First-principles data

crystal  symmetry  case  method  remark  calculated band gap [eV]  observed
InZnAuTi  No. 216  -  SCAN+rVV10  -  0.00  -
γ-nickel orthosilicate  -  under biaxial strain of -0.8% in the (110) plane  r2SCAN+rVV10  -  2.36  -
GaMgLiO3  No. 44  -  SG4  -  3.36  -
AuAlSSe  I212121  -  HSE06 hybrid DFT  -  1.65  -
CuSrGe  No. 187  -  HSE06 hybrid DFT  -  0.00  -
AlBP2  No. 160  at p = 1.5 GPa  HSE06 hybrid DFT  -  1.24  -
InGaSb2  Cm  -  optB88-vdW  -  0.00  Ga0.5In0.5Sb (alloy, F-43m): band gap = 0.43 eV
CuAl2-type NiTa2  -  under biaxial strain of +2% in the (100) plane  DFT (PBEsol)  -  0.00  unstrained NiTa2 (C16, I4/mcm): band gap = 0 eV (a metal, no gap)
WCr3Sb8  No. 89  under biaxial strain of -3.6% in the (110) plane  r2SCAN meta-GGA  -  0.00  -
Ti2HfC3  Immm  -  HISS  -  0.00  -
aluminum thiophosphate  No. 23  -  HSE06+D3  -  3.86  -
LaBaSi2Ge2  No. 164  -  DFT (PBEsol)  -  0.00  -
GaCuYCa  No. 216  -  SG4  -  0.00  -
YHf2NbO8  I-4  on the lattice of ScHf2NbO8  optB86b-vdW  -  3.47  -
In4AsPSb2  Cm  -  HSE06 hybrid DFT  -  0.33  -
GaSc2N3  No. 71  under biaxial strain of -1.2% in the (001) plane  LAK  -  1.42  -
In2Al3As2Sb3  R3m  -  evGW@r2SCAN  doubtful: the result may have an error that comes from the set-up or the analysis  1.10  -
bismuth sulfobromide  No. 11  under biaxial strain of +1.6% in the (100) plane  r2SCAN+D3(BJ)  -  1.69  unstrained BiSBr (Pnma): band gap = 1.95 eV (experimental value quoted from Springer Materials)
magnesium silicide  No. 225  under biaxial strain of -1% in the (001) plane  LC-ωPBE  -  4.26  unstrained Mg2Si (antifluorite, Fm-3m): band gap = 0.77 eV (0 K)
InTlCl3  No. 146  +1.5% biaxial strain parallel to (0001), zero out-of-plane strain  DFT (PBEsol)  -  1.99  -
SrMgAgZn  R3m  -  r2SCAN meta-GGA  -  0.00  -
GaZn2Ti3  No. 123  -  LAK  -  0.00  -
B2 MnZn  No. 221  -  vdW-DF  -  0.00  -
CsIrS2  R3m  -  DFT-LDA  -  1.26  -
tetragonal calcium chloride  -  -  HSE06 hybrid DFT  -  6.79  CaCl2 (Pnnm): band gap = 10.5 eV (single crystal, XPS and quantum yield)
RhBiI6  No. 5  -2.25% axial strain in the [100] direction  rVV10  -  0.85  -
SrTiBr6  R-3m  -  HSE06 hybrid DFT  -  2.60  -
Zn2CdMgTe4  No. 82  -  r2SCAN meta-GGA  -  1.88  -
Mg2ZnCd3Se4Te2  P1  -  evGW0@r2SCAN  -  2.50  -
Hg2SeTe  R3m  +3% biaxial strain in the (11-20) plane  HISS  -  0.00  -
MgRbSb  No. 129  at p = 1 GPa  HSE06 hybrid DFT  -  1.67  -
CaK2Cl4  No. 12  -  HSEsol  -  6.33  -